DFT results

Q: What does PET-OMat-S (machine-learned potential) give for the hafnium niobium oxide HfNbO4 (space group P-4m2, no. 115)?
A: The volume is 11 Å³/atom.

Q: What does DFT-LDA give for SnSi2CGe2 (space group Imm2, no. 44)?
A: The longest distance from C to its first shell of neighbours is 1.875 Å.

Q: What does GGA-PBE give for the La-V-Sn compound LaV6Sn5 (space group R-3m, no. 166)?
A: The volume is 19 Å³/atom.

Task: estimate the GGA-PBE result for InGa7P5As3 (space group Cm).
Answer: mean electron mass 0.05 m_e

Task: estimate the r²SCAN result for the strontium zirconium titanium oxide Sr2ZrTiO6 (space group Pmm2, no. 25) (remark: doubtful).
Answer: hole mass (harmonic mean over directions) 1.368 m_e

Q: What does GGA-PBE give for Mn2GaAlSn2 (space group P4mm) (spins ferromagnetic)?
A: The net moment is 0.7 μB/atom.

Q: What does GGA-PBEsol give for Mo2Nb2CN3 (space group P3m1, no. 156)?
A: The volume is 10 Å³/atom.

Q: What does DFT-LDA give for Na2GeO3 (space group Cmc21, no. 36)?
A: The computed band gap is 3.0 eV.

Q: What does GGA-PBE give for the Co-Pt compound CoPt (space group Pm-3m, no. 221)?
A: The energy of formation is 0.1 eV/atom.
In the lab, CoPt (P4/mmm) shows a formation enthalpy of -0.13 eV/atom (thermochemical compilation).

Task: estimate the PET-OMat-S (machine-learned potential) result for the Ru-Pt compound RuPt (space group P-6m2, no. 187) ((11-20)-plane biaxial strain: +3%).
Answer: volume 15 Å³/atom

Task: estimate the GGA-PBE result for the zirconium nickel tin antimonide Zr10NiSnSb4 (space group I422, no. 97).
Answer: net moment 0.0 μB/atom

Q: What does PBE+D3(BJ) give for SiS2 (space group P42/mnm, no. 136)?
A: The volume is 17 Å³/atom.
In the lab, SiS2 (I-42d) shows a volume of 21.34 Å³/atom (diffraction).

Task: estimate the GGA-PBEsol result for Hf5N5O2 (space group C2/m, no. 12) (uniaxial ε_[010] = -1.5%, ε⊥ = 0).
Answer: density of states within about 0.4 eV of the Fermi level 0.113 states/eV per atom, energy relative to the unstrained cell 4.890 meV/atom and uniaxial stress, positive in tension -9.078 GPa

Task: estimate the SevenNet-l3i5+D3(BJ) (machine-learned potential) result for SnSi3O8 (space group Pmm2, no. 25).
Answer: energy of formation -2.3 eV/atom

Task: estimate the PET-OMat-S (machine-learned potential) result for the Co-Pt-Pd compound Co2PtPd (space group Pmmm, no. 47) ((001)-plane biaxial strain: +0.75%).
Answer: volume 14 Å³/atom

Q: What does r²SCAN give for dhcp Al (space group P63/mmc, no. 194) (remark: without LO-TO splitting)?
A: The top optical phonon is 343 cm-1.